First-principles data

The (131) surface plane of WSc2C2 (C2/c) was studied in r²SCAN, where its surface energy equals 1.7 J/m2.

Within r²SCAN, LaO(NO3) (P-62m) is found to have an energy above competing phases of 40 meV/atom.

Cd8K16OTe15 (P-1) was studied in r2SCAN+rVV10, where its bulk modulus equals 19 GPa.

Experiment gives TiO2 (anatase, I41/amd) a smallest direct gap of 3.98 eV (experiment quoted from earlier work). TiO2 (P-31m) was studied in HSE, where its calculated least direct gap equals 3.45 eV.

Within r²SCAN, a neutral vacant N site in FeGd2N3 (Immm) is found to have a change of the net moment by a vacancy of 0.00 μB.

Within r2SCAN+rVV10, rock-salt CaO (Fm-3m) is found to have a magnetic moment of 0.0 μB/atom.

Within r²SCAN, Hf5Na2N6 (R-3m) is found to have a volume of 13 Å³/atom.

Sc9Hf4Al7C16 (R3m) was studied in r²SCAN, where its shear modulus equals 123 GPa and its Young's modulus equals 299 GPa.

Cd2Zn2PSe2I (Pc) was studied in r2SCAN+rVV10, where its volume equals 27 Å³/atom.

A neutral vacant Ag site in Ag2Ba8As2Se3S (P-4m2) was studied in r²SCAN, where its change of the net moment by a vacancy equals 1 μB.

Within r²SCAN, Ta2HfC3 (Cmcm) is found to have a formation energy of -0.8 eV/atom.

Y3Si (Pnma) was studied in r²SCAN (remark: the magnetic order is undecided), where its largest atomic moment equals 0.16 μB, its magnetisation equals 0.11 T, its size of the spin polarisation at Fermi level equals 19 % and its lead of parallel spins over the best other order equals 1 meV per magnetic atom.

Within r2SCANh, TcCu16B15S32 (P-4) is found to have a magnetic moment of 0.0 μB/atom.

Within r²SCAN, AlZnRh2 (Fm-3m) is found to have a formation energy of -0.9 eV/atom.

Within r²SCAN, Ti2TaC2As2 (P-3m1) is found to have a volume of 14 Å³/atom.

Hg6SiSe8 (P-42m) was studied in r2SCAN+rVV10, where its magnetic moment equals 0.0 μB/atom.